In the lab, undoped Ag3PS4 (Pmn21) shows an optical gap of 2.43 eV (at room temperature, by diffuse reflectance). We ran DFT-r2SCAN on the Zr_Ag defect (site 1 of 2) in orthorhombic Ag₃PS₄ [Pmn2₁] (1 in 12) (remark: doubtful) and found that its theoretical widest band gap in the vicinity of the Fermi level is 0.507 eV.
When Sb substituting for As in BaScAs [P4/nmm] (1 in 8) is calculated with PET-OMat-S (machine-learned potential), the substitutional energy is 0.6 eV.
When tetragonal Ba₂IrO₄ [P4/mmm] is calculated with DFT-r2SCAN (remark: not the ground state), the lattice parameter along the a axis is 6.076 Å and the lattice constant c is 3.634 Å.
We ran DFT-r2SCAN on a (100) slab of orthorhombic Cu₅Pd [Cmmm] (7.3 Å film) and found that its WF is 4.7 eV.
We ran DFT-r2SCAN on a neutral N interstitial in CaPtP [P213] (24-atom cell, from the pure elements) and found that its formation enthalpy is 0.7 eV.
We ran HSE03 on a (100) slab of tetragonal Bi₃InTe₄ [I4/mmm] (9.6 Å film) and found that its WF is 4.2 eV.
When a (010) film of Tl2Se5 (about 12 Å thick) is calculated with DFT-PBEsol, the electron affinity is 4.5 eV.
When vanadium on the silicon site in pyrite-type N₂Si (1 in 16) is calculated with MACE-MPA-0 (machine-learned potential), the substitutional energy is 1.1 eV.
We ran DFT (LDA) on cubic Cr₄CuSe₈Zn [F-43m] and found that its magnetic moment per atom is 0.8 μB per atom.
We ran DFT-r2SCAN on a (100) film of MoFePtNi (about 7 Å thick, with Ru for the outermost Fe) (remark: doubtful) and found that its magnetic moment per atom is 0.3 μB per atom.
We ran LAK on rhombohedral BaO₈PbSrV₂ [R3m] (remark: doubtful: it includes the strain energy of another functional's geometry) and found that its ΔE_f is -2.9 eV per atom.
When tetragonal AsNb₂Ti [I-4] is calculated with SevenNet-l3i5 (machine-learned potential), the Hill shear modulus is 42.34 GPa, the Hill-averaged Young's modulus is 115.8 GPa, the c11 is 192.2 GPa, the c12 is 122.9 GPa, the c13 is 112.7 GPa and the c33 is 240.6 GPa.
When the Ga_Al defect in orthorhombic AlMgNO [Pca2₁] (25% Ga) is calculated with DD-PBE0, the theoretical widest band gap in the vicinity of the Fermi level is 5.145 eV and the theoretical E_gap (HOMO-LUMO) is 5.145 eV.
When cubic GaMgPdRh [F-43m] is calculated with DFT-r2SCAN, the density of states N(E) averaged over approximately E_F ± 0.4 eV is 0.371 states/eV per atom.
We ran DFT-r2SCAN on a (110) slab of tetragonal Ba₈Mg [I4/mmm] (10.1 Å film) and found that its density of states N(E) averaged over approximately E_F ± 0.2 eV is 1.800 states/eV per atom.
We ran r²SCAN+rVV10 on the V_Te (q = 0) defect in orthorhombic CdPb₂Se₂Te [Immm] (30-atom cell) and found that its theoretical E_gap (HOMO-LUMO) is 0.000 eV.